C6H14O5 (P21): theory against experiment

Volume. Calculations give 7.51 Å³/atom with r²SCAN+rVV10. Measurements give 7.96 Å³/atom (150 K, diffraction).